Computed values

crystal & symmetry & case & expt. & functional & remark & result \\
\hline
trigonal WNbSe$_2$Te$_2$ & P3m1 & - & - & PBE+D3(BJ) & - & density of states within about 0.2 eV of the Fermi energy 0.582 states/eV per atom \\
rhombohedral magnesium zinc oxide (Mg$_2$Zn$_5$O$_7$) & R3m & at 16 GPa & - & DFT-r2SCAN & - & (V − V$_0$)/V$_0$ -8.690 % \\
CuAg2Sn & Fm-3m & - & - & DFT-PBE & - & calculated band-gap energy 0.00 eV \\
trigonal Ta$_4$HfNbC$_2$N$_4$ & P3m1 & - & - & MACE-MPA-0 (machine-learned potential) & - & Voigt–Reuss–Hill shear modulus 120.0 GPa; Young's modulus (Voigt–Reuss–Hill average) 319.1 GPa; elastic constant C$_{11}$ 546.7 GPa; elastic constant C$_{12}$ 240.3 GPa; elastic constant C$_{13}$ 166.7 GPa; elastic constant C$_{33}$ 569.6 GPa \\
rhombohedral ordered In$_{0.5}$Al$_{0.5}$P & R3m & +1% biaxial strain in the (0001) plane & - & DFT-PBE & - & perpendicular strain ε$_⊥$ along the (0001) normal -0.523 % \\
PdAg3Cu2Sn2 & Pm & - & - & PET-OMat-S (machine-learned potential) & - & lowest q = 0 optical phonon frequency ν$_{opt}$ (minus sign if imaginary) 53.09 cm⁻¹ \\
rhombohedral strontium magnesium platinum oxide (Sr$_3$MgPtO$_6$) & R$\bar{3}$c & - & - & MACE-MPA-0 (machine-learned potential) & - & formation energy per atom -2.39 eV atom⁻¹ \\
monoclinic GeSi$_2$N$_4$ & P2$_1$/m & -0.8% biaxial strain in the (001) plane & - & DFT-PBE & - & E$_{strain}$ 2.114 meV per atom; mean in-plane stress (negative in compression) -3.285 GPa \\
orthorhombic sodium lanthanum hafnium oxide (NaLaHf$_2$O$_6$) & Amm2 & started as Cm & - & SevenNet-l3i5 (machine-learned potential) & - & ΔE (vs. Amm2 phase) 0.00 meV per atom \\
trigonal indium vanadium carbide (InVC$_2$) & P3m1 & +1% uniaxial strain along [0001] & - & DFT-r2SCAN & doubtful & density of states within about 0.2 eV of the Fermi energy 0.311 states/eV per atom \\
tetragonal Sc-Ni-In compound ScNi$_2$In$_2$ & P4/nmm & - & - & DFT-PBE & - & volume 19.0 Å3/atom \\
cubic cobalt nickel silicide (CoNiSi) & F$\bar{4}$3m & - & - & PET-OMat-S (machine-learned potential) & - & formation energy per atom -0.05 eV atom⁻¹ \\
rhombohedral Ti$_2$CN & R$\bar{3}$m & +3% biaxial strain in the (0001) plane & - & DFT-r2SCAN & - & lattice constant a 3.117 Å; lattice parameter c 14.65 Å; mass per unit volume 4.918 g/cm³; nearest-neighbor distance averaged over all atoms 2.172 Å; shortest bond length from Ti to its first coordination sphere 2.169 Å; distance from Ti to its farthest first-shell neighbor 2.180 Å \\
rock-salt titanium nitride & Fm$\bar{3}$m & - & volume 9.49 Å³/atom (diffraction) & DFT-PBE & - & volume 9.6 Å3/atom \\
orthorhombic indium monotelluride & Immm & - & InTe (I4/mcm): bulk modulus 28.7 GPa (high-pressure diffraction) & DFT-PBEsol & - & bulk elastic modulus 49 GPa \\
hexagonal ordered NiAs$_{0.5}$Sb$_{0.5}$ & P$\bar{6}$m2 & - & - & MACE-MPA-0 (machine-learned potential) & without LO-TO splitting & highest Γ-point phonon frequency 260 cm⁻¹ \\
tetragonal europium indium germanide (Eu$_3$In$_4$Ge) & I4/mcm & - & - & PBE+U & - & lattice constant a 8.758 Å; lattice parameter c 12.51 Å \\
trigonal ordered Cd$_{0.5}$Zn$_{0.5}$S & P3m1 & - & - & DFT (LDA) & - & lowest q = 0 optical phonon frequency ν$_{opt}$ (minus sign if imaginary) 52.80 cm⁻¹ \\
rhombohedral ordered Hf$_{0.25}$Ti$_{0.75}$O$_2$ & R$\bar{3}$m & - & - & MACE-MPA-0 (machine-learned potential) & - & volume 9.8 Å3/atom \\
CsCl-type TaMo & - & - & - & vdW-DF-cx & - & density of states within about 0.2 eV of the Fermi energy 0.577 states/eV per atom; mean Fermi velocity ⟨v$_F$⟩ 8.185 10⁵ m/s \\
MoSSe & - & 2D sheet & - & DFT-r2SCAN & - & lowest q = 0 optical phonon frequency ν$_{opt}$ (minus sign if imaginary) 139.8 cm⁻¹ \\
trigonal Pb-Sn-Bi compound PbSnBi$_2$ & P3m1 & - & - & PW91 & doubtful & mean Fermi velocity ⟨v$_F$⟩ 5.678 10⁵ m/s \\
monoclinic titanium iridium oxide (TiIr$_3$O$_8$) & P2/m & - & - & DFT-PBE & - & density of states within about 0.4 eV of the Fermi energy 0.398 states/eV per atom \\
rhombohedral ordered In$_{0.5}$Ga$_{0.5}$AlO$_3$ & R3 & - & - & DFT (LDA) & - & electron effective mass 0.31 mₑ \\